* LiMg2GaS4 (I-42m, no. 121): PBEsol mean atomic volume 21.2 Å³/atom
* Zn2Co2N (P4/mmm, no. 123): HSE03 electronic density of states near the Fermi level (within about 0.4 eV) 0.244 states/eV per atom, spin polarisation near the Fermi level -30.30 %, largest on-site spin moment 1.191 μ_B
* MgSnPAs (I212121, no. 24): PET-MAD-S 1.6 (machine-learned potential) formation enthalpy -0.40 eV atom⁻¹
* AgCNS (R3m, no. 160), under uniaxial strain of +1.5% in the [1-100] direction, other dimensions fixed: HSE06 calculated band-gap energy 3.39 eV [lab value: AgCNS (C2/c): band gap = 3.4 eV (powder, nanostructure, diffuse reflectance)]